Simulation summary

compound & space group & case & theory & remark & result & expt. \\
\hline
CaInCo2Al8 & Cmmm & - & WC & - & electronic density of states near the Fermi level (within about 0.4 eV) 0.269 states/eV per atom & - \\
rhombohedral LaIr3 intermetallic & R-3m & (0001) in-plane biaxial strain of +1.6% & r²SCAN+rVV10 & doubtful: the average over energy may be far from the value at the Fermi level itself, and can even change the other way & electronic density of states near the Fermi level (within about 0.4 eV) 0.807 states/eV per atom & - \\
orthorhombic MnFe2Pt2Ni7 intermetallic & Pmm2 & - & DFT (PBE) & - & electronic density of states near the Fermi level (within about 0.4 eV) 0.804 states/eV per atom; spin polarization P close to the Fermi level -38.28 %; maximum local spin moment 3.481 Bohr magnetons & - \\
monoclinic hafnium titanium vanadium sulfide (HfTi2VS8) & P2/m & - & DFT (PBE) & - & electronic density of states near the Fermi level (within about 0.4 eV) 0.325 states/eV per atom; spin polarization P close to the Fermi level 50.24 %; maximum local spin moment 0.914 Bohr magnetons & - \\
W2TiVO8 & Pmmm & +3% biaxial strain in the (001) plane, other dimensions held & DFT (PBE) & doubtful & electronic density of states near the Fermi level (within about 0.4 eV) 0.687 states/eV per atom; strain-induced change in total energy 35.62 meV/atom; mean biaxial stress (tension positive) 16.40 GPa & - \\
monoclinic titanium platinum selenide (TiPt3Se8) & C2/m & (100) in-plane biaxial strain of +1.2% & rev-vdW-DF2 & - & electronic density of states near the Fermi level (within about 0.4 eV) 0.356 states/eV per atom; strain-induced change in total energy 2.579 meV/atom; mean biaxial stress (tension positive) 1.603 GPa & - \\
orthorhombic ordered W0.5Mo0.5N & Imm2 & +1.2% uniaxial deformation along [010] & DFT (PBEsol) & - & electronic density of states near the Fermi level (within about 0.4 eV) 0.551 states/eV per atom & - \\
L10 CoPt & - & spin-polarized, FM & rSCAN & - & electronic density of states near the Fermi level (within about 0.4 eV) 0.868 states/eV per atom; spin polarization P close to the Fermi level -68.99 %; maximum local spin moment 2.242 Bohr magnetons & CoPt (P4/mmm): ordered moment = 1.7 μB (for Co, on a powder) \\
Pd3Co5Si8 & Cm & +2% uniaxial strain along [100] & DFT (PBE) & - & electronic density of states near the Fermi level (within about 0.4 eV) 0.343 states/eV per atom; strain-induced change in total energy 2.777 meV/atom; tension-positive uniaxial stress 3.498 GPa & - \\
hexagonal HfMn6Sn6 intermetallic & P6/mmm & +1.5% uniaxial deformation along [0001] & DFT (r2SCAN) & - & electronic density of states near the Fermi level (within about 0.4 eV) 0.661 states/eV per atom; spin polarization P close to the Fermi level -36.57 %; maximum local spin moment 3.633 Bohr magnetons & unstrained HfMn6Sn6 (P6/mmm): ordered moment = 2.18 μB (powder, for Mn, 2 K, neutron diffraction) \\
trigonal ordered W0.375Mo0.625N & P-3m1 & (0001) in-plane biaxial strain of -1% & DFT (PBE) & - & electronic density of states near the Fermi level (within about 0.4 eV) 0.383 states/eV per atom & - \\
Ta6WSi7 & C2/m & - & DFT (PBEsol) & - & electronic density of states near the Fermi level (within about 0.4 eV) 0.374 states/eV per atom & - \\
HfZrGe2Se8 & C222 & at 2 GPa & DFT (PBE) & - & electronic density of states near the Fermi level (within about 0.4 eV) 0.630 states/eV per atom & - \\
monoclinic zirconium titanium nitride (Zr2TiN3) & P2_1/m & - & DFT (PBEsol) & - & electronic density of states near the Fermi level (within about 0.4 eV) 0.361 states/eV per atom & - \\
monoclinic ordered Sn0.5Ge0.5 & Pm & - & DFT (PBEsol) & - & electronic density of states near the Fermi level (within about 0.4 eV) 0.088 states/eV per atom & - \\
tetragonal Sc2CuGa8 intermetallic & P4/mmm & - & DFT (r2SCAN) & - & electronic density of states near the Fermi level (within about 0.4 eV) 0.354 states/eV per atom & - \\
monoclinic PtSSe & Cm & Cm ordered phase & DFT (r2SCAN) & - & electronic density of states near the Fermi level (within about 0.4 eV) 0.145 states/eV per atom & - \\
monoclinic titanium carbide (Ti6C5) & C2/m & same cell size and shape as Hf6C5 & DFT-LDA & - & electronic density of states near the Fermi level (within about 0.4 eV) 0.518 states/eV per atom & - \\
tetragonal NiCoPt6 intermetallic & P4mm & - & DFT (PBE) & not the ground state & electronic density of states near the Fermi level (within about 0.4 eV) 1.425 states/eV per atom; maximum local spin moment 2.001 Bohr magnetons & - \\
hexagonal lanthanum antimonide (La5Sb3) & P6_3/mcm & - & DFT (PBEsol) & doubtful & electronic density of states near the Fermi level (within about 0.4 eV) 1.047 states/eV per atom & - \\
L10 PdAu & - & - & LAK & - & electronic density of states near the Fermi level (within about 0.4 eV) 0.573 states/eV per atom & - \\
WTaSe4 & P-3m1 & on the lattice of WTaS4 & DFT (r2SCAN) & - & electronic density of states near the Fermi level (within about 0.4 eV) 0.347 states/eV per atom & - \\
rhombohedral Ge3Ga2Te6 & R3m & +3% equibiaxial strain in (0001), other strain components zero & rev-vdW-DF2 & - & electronic density of states near the Fermi level (within about 0.4 eV) 0.350 states/eV per atom; strain-induced change in total energy 15.35 meV/atom; mean biaxial stress (tension positive) 2.828 GPa & - \\
trigonal WVSe2Te2 & P3m1 & - & DFT (PBEsol) & - & electronic density of states near the Fermi level (within about 0.4 eV) 0.349 states/eV per atom; spin polarization P close to the Fermi level -22.47 %; maximum local spin moment 0.764 Bohr magnetons & - \\